BMg3N3 in P4/mmm, (110)-oriented surface, 10.9-Å-thick slab by optB88-vdW => electron affinity 3.5 eV
Mo3Nb2S7Se3, two-dimensional (2D) nanosheet by DFT-r2SCAN (remark: doubtful) => electron affinity 5.9 eV
hafnium tin platinum selenide (HfSnPtSe6), Pb dopant on a Sn site in a sheet, 1 of 4 replaced by DFT-r2SCAN => electron affinity 5.4 eV
Cl2Se2Zr in C2/m, two-dimensional (2D) nanosheet, layer count 2 by HSE12 => electron affinity 4.0 eV
S5SeSr6 in C2/m, (010)-oriented surface, 19.1-Å-thick slab by DFT-HSE06 => electron affinity 1.6 eV
Cu2GeHgS3Se in Cm, (010)-oriented surface, 7.8-Å-thick slab by DFT-HSE06 => electron affinity 4.3 eV
F8MgSb2 in C2/m, two-dimensional (2D) nanosheet, layer count 2 by PBEsol+D3(BJ) => electron affinity 1.7 eV
scandium vanadium oxide (Sc2V3O8) in C2/m, (100)-oriented surface, 9.9-Å-thick slab by DFT-r2SCAN => electron affinity 1.3 eV
sodium beryllium phosphide (NaBeP) in P6_3/mmc, (11-20)-oriented surface, 5.5-Å-thick slab by DFT-HSE06 => electron affinity 2.8 eV
platinum palladium selenide (PtPdSe4) in C2/m, two-dimensional (2D) nanosheet, 1 monolayer by HSE06+D3(BJ) (remark: doubtful: this k-mesh is coarse for a metal) => electron affinity 4.8 eV
potassium sodium niobium selenide (K2NaNbSe4), (100) slab, slab thickness of about 12 Å, indexed in the ordered cell, Se atoms nearest the surface replaced with Te by DFT (LDA) => electron affinity 4.5 eV
magnesium tantalum oxide (Mg2Ta2O7) in P-1, (010)-oriented surface, 5.1-Å-thick slab by DFT-HSE06 => electron affinity 2.2 eV
Ge2I6Sr in C2/m, two-dimensional (2D) nanosheet, layer count 2 by HSE12 => electron affinity 3.5 eV
Na2Li2PbSb2, (10-11) film, about 8 Å thick (on the ordered crystal's own axes), with Ag for the outermost Li by HSEsol => electron affinity 3.5 eV
orthorhombic AgInSe2, (010)-oriented surface, 4.3-Å-thick slab by PBEsol+D3 => electron affinity 3.8 eV
FFrO2Se in P2_1/m, (010)-oriented surface, 13.2-Å-thick slab by DFT-PBEsol => electron affinity 3.3 eV
Ag2AuGaF6 in C2/m, (010) surface, 8.5 Å film by DFT-HSE06 => electron affinity 4.3 eV
strontium magnesium phosphide (SrMg5P4) in P-3m1, (11-20)-oriented surface, 6.3-Å-thick slab by r²SCAN+D3(BJ)-ATM => electron affinity 3.2 eV
copper cadmium aluminum sulfide (CuCdAlS3) in Cm, (010)-oriented surface, 5.7-Å-thick slab by BEEF-vdW => electron affinity 4.1 eV
molybdenum gallium oxide (MoGaO3) in C2/c, (010)-oriented surface, 9.1-Å-thick slab by DFT-r2SCAN (remark: not the ground state; doubtful: the cell's symmetry or starting geometry may have kept it from a lower structure) => electron affinity 4.4 eV
BeHgS2 in R3m, (11-20) surface, 3.7 Å film by LDA+SOC => electron affinity 4.2 eV
barium silver iodide (BaAgI3) in C2/m, (001)-oriented surface, 20.3-Å-thick slab by DFT-PBEsol => electron affinity 2.5 eV
N2O6Pd in P2_1/c, two-dimensional (2D) nanosheet, layer count 2 by DFT-HSE06 => electron affinity 4.7 eV
epsilon-InSe, two-dimensional (2D) nanosheet, layer count 3 by SCAN => electron affinity 4.6 eV; vs experiment: InSe (layered, R3m): electron affinity = 4.45 eV (few layers)
I2PdSe in P-1, (010)-oriented surface, 19.0-Å-thick slab by DFT-r2SCAN => electron affinity 5.7 eV
hafnium zirconium tin sulfide (HfZrSnS6) in R3, two-dimensional (2D) nanosheet, layer count 3 by HSE06+D3 => electron affinity 5.7 eV
BrClZr, two-dimensional (2D) nanosheet by SG4 => electron affinity 3.7 eV
ordered InP0.5Sb0.5 in Cm, (010)-oriented surface, 10.9-Å-thick slab by HISS+SOC => electron affinity 3.9 eV
ordered In0.5Al0.5Se in P-1, (010)-oriented surface, 5.0-Å-thick slab by DFT-HSE06 => electron affinity 3.4 eV
Br4Cl2MnTl2 in I4/mmm, (101)-oriented surface, 22.8-Å-thick slab by DFT-HSE06 => electron affinity 6.1 eV
GeI2 in P-3m1, two-dimensional (2D) nanosheet, layer count 2 by HSE12s => electron affinity 3.6 eV
ordered Ga0.2Al0.8P0.2As0.8 in Imm2, (100)-oriented surface, 8.0-Å-thick slab by DFT (LDA) => electron affinity 4.2 eV